Calculated properties

AgScSe2 (space group P-3m1)
functional: r²SCAN+rVV10
E_form: -1.28 eV per atom

YTi6Rh3 (space group Cmcm)
functional: r2SCAN
E_form: -0.57 eV per atom

Ba2In2O5 (space group Ima2)
functional: r²SCANh
E_form: -2.32 eV per atom

ordered Pb3I3.5Br3.5 (space group C2/m)
functional: r²SCAN+rVV10
E_form: -0.78 eV per atom

cubic Laves phase SmRh2
functional: r2SCAN
E_form: -0.75 eV per atom
lab value: formation enthalpy = -196.5 kJ/mol (direct synthesis calorimetry at 1273 K)

Pt3CuB (platinum copper boride) (space group P3m1)
functional: r2SCAN
E_form: -0.15 eV per atom

silver indium telluride (space group I-42d)
functional: r²SCANh
E_form: -0.42 eV per atom
lab value: formation enthalpy = -115 kJ/mol (at 298 K, by electromotive force measurements)

antifluorite sodium sulphide (space group Fm-3m)
functional: r2SCAN
E_form: -1.27 eV per atom
lab value: formation enthalpy = -364.8 kJ/mol, or -1.26 eV/atom (298 K)

Ir-Ga compound Ir3Ga (space group Pm-3m)
functional: r2SCAN
E_form: -0.05 eV per atom

In-Bi compound In2Bi (space group P63/mmc)
functional: r²SCAN+rVV10
E_form: 0.02 eV per atom

Ba3PbNd8Pd4O20 (space group P1)
functional: r2SCAN
E_form: -2.76 eV per atom

BiCd2O2(PO4) (space group P212121)
functional: r2SCAN
E_form: -1.80 eV per atom